{"formula": "Pb2YNbO6", "sg": "#225", "case": "on the lattice of Ba2YNbO6", "xc": "r2SCAN0", "calculated smallest direct gap [eV]": 4.474}
{"formula": "MgNb2O6", "sg": "#136", "xc": "DFT-PBE", "lattice constant a [Å]": 4.771, "lattice constant c [Å]": 9.218, "density [g/cm³]": 4.845, "mean distance to the nearest neighbour [Å]": 2.000, "experiment": "MgNb2O6 (columbite, Pbcn): density 5.04 g/cm³"}
{"formula": "Al5P3As2", "sg": "Imm2", "xc": "DFT-r2SCAN", "energy of formation [eV/atom]": -0.7}
{"formula": "ordered Ta0.75Nb0.25", "sg": "#65", "xc": "DFT-PBE", "lattice constant a [Å]": 3.320, "lattice constant b [Å]": 4.700, "lattice constant c [Å]": 9.367, "density [g/cm³]": 14.45, "mean distance to the nearest neighbour [Å]": 2.870}
{"formula": "ordered In0.5Al0.5Sb", "sg": "#160", "case": "-2% uniaxial strain along [0001]", "xc": "DFT-PBEsol", "calculated smallest direct gap [eV]": 0.263}
{"formula": "TiTaRu2", "sg": "#123", "case": "+2% biaxial strain in the (110) plane, other dimensions held", "xc": "AM05", "density of states within about 0.2 eV of the Fermi level [states/eV per atom]": 0.821, "mean Fermi velocity [10⁵ m/s]": 3.401, "energy relative to the unstrained cell [meV/atom]": 19.21, "mean in-plane stress, positive in tension [GPa]": 10.15}
{"formula": "LiSi2N3", "sg": "Cmc21", "xc": "PET-OMAD-S (machine-learned potential)", "energy of formation [eV/atom]": -1.3}
{"formula": "La2GeSiO7", "sg": "Cm", "xc": "r2SCAN+D3(BJ)-ATM", "remark": "doubtful: it includes the strain energy of another functional's geometry", "energy of formation [eV/atom]": -3.1}
{"formula": "ordered Si0.5Ge0.5", "sg": "#187", "case": "at 1 GPa", "xc": "SevenNet-0 (machine-learned potential)", "volume [Å³/atom]": 22}
{"formula": "rhombohedral LiNbO3", "sg": "#161", "case": "+1.5% biaxial strain in the (0001) plane", "xc": "GLLB-SC", "calculated smallest direct gap [eV]": 6.020, "experiment": "unstrained LiNbO3 (R3c): smallest direct gap 3.8 eV (single crystal, optical absorption)"}
{"formula": "ScAlO3", "sg": "#161", "xc": "B3LYP", "calculated smallest direct gap [eV]": 6.922}
{"formula": "InPO4", "sg": "#65", "xc": "PBEsol0", "calculated band gap [eV]": 3.7, "experiment": "InPO4 (orthorhombic, Cmcm): band gap 4.5 eV"}
{"formula": "Pb2HfZrO6", "sg": "P4/mmm", "xc": "DFT-PBE", "volume [Å³/atom]": 15}
{"formula": "Cs6CoZnCl10", "sg": "#121", "case": "-2.4% uniaxial strain along [110], other dimensions held", "xc": "DFT-PBEsol", "net moment [μB/atom]": 0.2}
{"formula": "Zr3CN2", "sg": "#12", "case": "C2/m order with 56% unlike pairs", "xc": "optB88-vdW", "calculated band gap [eV]": 0.0}
{"formula": "vacancy-ordered double perovskite Cs2SnCl6", "xc": "GW (G₀W₀@PBE)", "calculated smallest direct gap [eV]": 5.235, "experiment": "optical gap 4.53 eV (powder, diffuse reflectance)"}